Computed values

Formula  Symmetry  System  Method  Calculated direct band gap [eV]  expt.
Hf3SnO8  Amm2  -  HSE06@PBE  4.460  -
trigonal InAlP2  P3m1, trigonal  -  HSE06@PBE  2.392  In0.5Al0.5P (zincblende random alloy, F-43m): smallest direct gap = 2.6 eV (film, low-temperature optical absorption)
monoclinic LiInBr2I2  P2/m, monoclinic  biaxially strained by +2% in the (100) plane  PBE+D4  1.711  -
InSbTe3  -  two-dimensional (2D) nanosheet, strained +2% along both in-plane axes  DFT (PBE)  1.017  -
cubic cadmium selenide  F-43m, cubic  biaxially strained by -1.5% in the (111) plane  GW (G₀W₀@PBE)  1.254  unstrained CdSe (zincblende, F-43m): band gap = 1.7 eV (300 K)
monoclinic YGaSc2In2N6  C2, monoclinic  2 GPa  HSE03  2.579  -
trigonal Ga2AlAs3  P3m1, trigonal  biaxially strained by -1.5% in the (0001) plane  PBE0@PBE  2.356  -
rhombohedral CdCl2 (cadmium chloride)  R-3m, rhombohedral  -  r2SCAN+D3(BJ)  4.259  band gap = 6.4 eV (single crystal, near-normal-incidence reflectance)